First-principles data

Pb5Zn3O8 [P4mm]
functional: LDA
theoretical minimum direct band gap: 0.801 eV

AlCuCo [F-43m]
functional: PBEsol
average volume per atom: 13.6 A^3/atom

NbHfO4 [P2_1/c]
functional: MACE-MPA-0 (machine-learned potential)
lowest zone-center optical phonon frequency (negative if imaginary): 35.60 cm⁻¹

sulphur (S) [P3_121]
functional: PBE
lowest zone-center optical phonon frequency (negative if imaginary): 57.33 cm⁻¹

WTiO4 [Cmmm]
functional: LDA
DOS near E_F (about ±0.2 eV): 0.620 states/eV per atom

Pd2GeSi [Pmc2_1], -2% uniaxial deformation along [001]
functional: PBEsol
distance from Pd to its farthest first-shell neighbor: 2.919 angstrom
strain averaged over the two transverse directions: 0.675 %

GaInPAs [Pmm2], -1.2% uniaxial deformation along [010]
functional: SevenNet-l3i5+D3(BJ) (machine-learned potential)
remark: without LO-TO splitting
highest phonon wavenumber at q = 0 (without LO–TO splitting): 334 cm⁻¹

Mg2Cd2HgSe5 [R3m]
functional: PET-MAD-S 1.6 (machine-learned potential)
compression modulus: 48 GPa

L10 FePt [P4/mmm], +1% biaxial strain in the (001) plane
functional: PBE
magnetic moment: 1.67 μB/atom
experimental value: unstrained FePt (P4/mmm): net moment 1.7 μB/atom

YMn6Ga6 [Immm]
functional: PBE
largest local magnetic moment (spin contribution): 2.120 Bohr magnetons

Ni5Lu [P6/mmm], under biaxial strain of +2.4% in the (11-20) plane
functional: PBEsol
magnetic moment: 0.23 μB/atom

body-centered cubic gallium [Im-3m]
functional: PBEsol
remark: doubtful
average volume per atom: 18.1 A^3/atom
experimental value: Ga (Cmcm): volume 18.63 Å³/atom (220 K, diffraction)

sodium hydrogen selenate (NaHSeO4) [P2_1/c], +1.2% uniaxial deformation along [001]
functional: r2SCAN
lattice parameter a: 5.253 angstrom
cell parameter along the b axis: 7.863 angstrom
unit-cell edge length c: 9.393 angstrom
ρ: 3.078 g cm⁻³
mean NN distance: 1.556 angstrom
min. O–1NN distance: 1.008 angstrom
experimental value: NaHSeO4 (P21/c): a = 5.295, b = 7.873 Å (diffraction structure determination, on the paper's own axes)

In5PAs2Sb2 [R3m], under biaxial strain of -1.5% in the (0001) plane
functional: PBE
remark: doubtful
DOS near E_F (about ±0.2 eV): 0.045 states/eV per atom

Al6N5As [Cm]
functional: LAK
remark: doubtful: it includes the strain energy of another functional's geometry
E_f: -1.14 eV per atom

FeRuCS [Pmn2_1]
functional: PBEsol
DOS near E_F (about ±0.2 eV): 0.685 states/eV per atom
spin polarization near the Fermi level: -10.33 %
largest local magnetic moment (spin contribution): 0.643 Bohr magnetons

InSc5N6 [Cmmm], under biaxial strain of +1% in the (100) plane
functional: PBE
m_e*: 0.28 m_0

Ag2CoAl [P3m1], at 2.5 GPa
functional: BLYP
magnetic moment: 0.25 μB/atom

Hf3CaBa2O9 [Amm2], -2.4% uniaxial deformation along [100]
functional: PET-OMAD-S (machine-learned potential)
average volume per atom: 13.9 A^3/atom

CuBiNF [P3m1]
functional: BLYP
m_e*: 0.73 m_0

AlInScN3 [I4mm], under biaxial strain of +0.5% in the (001) plane
functional: PBE
theoretical minimum direct band gap: 0.961 eV

InSbTe3, sheet
functional: HSE06
remark: doubtful: the step to a band edge, which was taken from another method's bands, may not hold here
theoretical band gap: 0.00 eV

Fe2RuScO6 [R3]
functional: PET-OMat-S (machine-learned potential)
elastic stiffness c44: 74.64 GPa

Ru2C3 [P6_3/mmc]
functional: PBE
E_f: 0.52 eV per atom